Calculated properties

Crystal & Space group & Case & observed & Theory & Remark & Calculated smallest direct gap [eV] \\
\hline
antimony selenobromide (SbSeBr) & P3m1 & fixed SbSeCl cell & - & LDA & - & 0.586 \\
In$_2$PdClBr$_3$ & Amm2 & - & - & evGW@r²SCAN & - & 3.243 \\
Fr$_2$CuAgO$_4$ & Amm2 & +2% axial strain in the [100] direction & - & MN12-L & - & 1.600 \\
In$_5$GaSb$_6$ & P31m & - & - & HSE06 & - & 0.271 \\
NaPS2 & C2/c & - & - & revPBE0 & - & 2.879 \\
lanthanum orthoantimonate (LaSbO$_4$) & C2/c & - & - & DD-r²SCANH & - & 5.157 \\
AlN & F-43m & - & AlN (F-43m): smallest direct gap 5.93 eV (film, spectroscopic ellipsometry) & M08-SO & - & 8.499 \\
hexagonal cadmium telluride & - & biaxially strained by +2% in the (11$\bar{2}$0) plane & CdTe (P63mc): band gap 1.47 eV (film, UV-Vis absorption) & GLLB-SC & - & 1.117 \\
lithium metatitanate (Li$_2$TiO$_3$) & Cmmm & fixed Li$_2$ZrO$_3$ cell & - & SCAN+rVV10 & - & 2.642 \\
InAlSb$_2$ & P3m1 & biaxially strained by -2.25% in the (0001) plane & - & r²SCAN0 & - & 1.975 \\
anatase HfO2 & I41/amd & at 12 GPa & HfO2 (monoclinic, P21/c) at ambient pressure: smallest direct gap 5.61 eV (powder, 300 K, diffuse reflectance) & LDA & - & 4.649 \\
ScAgSSe & Cm & -3% biaxial strain in the (010) plane, other dimensions held & - & HSE06 & - & 2.241 \\
Ca$_3$As$_2$P & P$\bar{6}$2m & ε = +1.5% along [0001], all other strain components zero & - & EV93 & doubtful: the gap is so narrow that the bands may be crossed or inverted & 1.168 \\
Rb$_2$ZrCl$_2$I$_4$ & C2/m & - & - & HSE06 & - & 2.988 \\
SrCaS$_2$ & P4/mmm & +3% equibiaxial strain in (001), other strain components zero & - & HSE06 & - & 3.490 \\
Cs$_4$HCl$_2$Br & P2/m & - & - & r2SCAN & - & 3.705 \\